Simulation summary

Ba$_{4}$AsSe$_{2}$F (P2/m, monoclinic) was studied in PET-MAD-S 1.6+D3(BJ) (machine-learned potential) (remark: without LO-TO splitting), where its highest zone-center phonon frequency equals 162 cm-1.

tin oxide (Sn$_{3}$O$_{4}$) (P2$_{1}$/c, monoclinic) was studied in rVV10 (remark: without LO-TO splitting), where its highest zone-center phonon frequency equals 654 cm-1. Experiment gives Sn3O4 (monoclinic, P21/c) a highest zone-centre phonon of 700 cm⁻¹ (film, 295 K, Raman).

strontium platinum germanide (Sr$_{2}$Pt$_{3}$Ge) (R$\bar{3}$m, rhombohedral) was studied in DFT-HSE06 (remark: without LO-TO splitting), where its highest zone-center phonon frequency equals 182 cm-1.

NiAs-type TiSe (P63/mmc) was studied in DFT-r2SCAN (remark: without LO-TO splitting), where its highest zone-center phonon frequency equals 265 cm-1.

Within DFT-r2SCAN, cesium sodium scandium hydride (Cs$_{2}$NaScH$_{6}$) (Fm$\bar{3}$m, cubic) (remark: without LO-TO splitting) is found to have a highest zone-center phonon frequency of 1321 cm-1.

HfTa2C3 (Immm) was studied in SevenNet-0 (machine-learned potential) (remark: without LO-TO splitting), where its highest zone-center phonon frequency equals 566 cm-1.

Within HISS, AlPO$_{4}$ (P2$_{1}$, monoclinic) (+1.2% (001) biaxial strain) (remark: without LO-TO splitting) is found to have a highest zone-center phonon frequency of 1312 cm-1.

Within DFT-PBEsol, TiNbRu$_{6}$ intermetallic (P4/mmm, tetragonal) (remark: without LO-TO splitting) is found to have a highest zone-center phonon frequency of 237 cm-1.